DFT results

With PBE+D3(BJ), we obtain for ZrSeS in P3m1 a cell volume per atom of 23 A^3/atom. Calculations on the tantalum niobium vanadium nitride Ta2Nb5VN8 in P3m1 (at 6 GPa) with r²SCAN yield a cell volume per atom of 12 A^3/atom. Calculations on NbS2Cl2 in C2/m (-0.8% uniaxial strain along [100]) with r²SCAN+D3(BJ) yield a cell length a of 6.198 angstrom, a unit-cell parameter b of 11.12 angstrom, a unit-cell edge length c of 6.629 angstrom, a ρ_calc of 3.542 g/cm3, an average nearest-neighbour interatomic distance of 2.320 angstrom and a minimum distance from S to its nearest neighbors of 2.000 angstrom. Experimentally, NbS2Cl2 (C2/m) has a = 6.278, b = 11.091, c = 6.693 Å (crystal structure determination, on the paper's own axes). Experimentally, unstrained NbS2Cl2 (monoclinic, C2/m) has a density of 3.45 g/cm³ (X-ray density). Calculations on perovskite KMgF3 in Pm-3m (+3% uniaxial strain along [110]) with HSE06@PBE yield a calculated band-gap energy of 9.4 eV. Calculations on the zirconium titanium chromium nitride ZrTiCrN3 in P3m1 with LDA (remark: not the ground state) yield a magnetization M of 0.3 μB/atom. With MEAM (force field), we obtain for intermetallic Fe2Ni in Fd-3m a cell volume per atom of 12 A^3/atom. Calculations on Mo2GeC in P-4m2 with PBEsol yield an E_f of 0.5 eV per atom. Calculations on Sn3GeSi2 in P3m1 with GFN1-xTB (tight binding) yield a Voigt–Reuss–Hill shear modulus of 21.69 GPa, a VRH Young's modulus of 58.78 GPa, an elastic constant C11 of 102.0 GPa, an elastic constant C12 of 52.20 GPa, an elastic constant C13 of 49.15 GPa and an elastic constant C33 of 102.5 GPa. With r²SCAN, we obtain for TiCrCSi in R3m (-4.5% uniaxial strain along [0001]) a cell length a of 3.013 angstrom, a unit-cell edge length c of 17.89 angstrom, a ρ_calc of 4.958 g/cm3, an average nearest-neighbour interatomic distance of 2.138 angstrom, a minimum distance from Si to its nearest neighbors of 2.493 angstrom and a first-shell Si bond distance (max.) of 3.013 angstrom. Calculations on the hafnium zirconium niobium sulfide HfZrNbS6 in P3m1 (+3.6% shear strain between [1-100] and [11-20]) with LDA yield a near-Fermi-level density of states (DOS, window half-width ≈ 0.2 eV) of 0.292 states/eV per atom. Calculations on face-centered cubic Sc with r²SCAN yield a cell volume per atom of 25 A^3/atom. When it is measured, the volume is 23.41 Å³/atom (diffraction). With PBE, we obtain for the indium aluminum nitride InAl5N6 in Cm a calculated band-gap energy of 2.5 eV.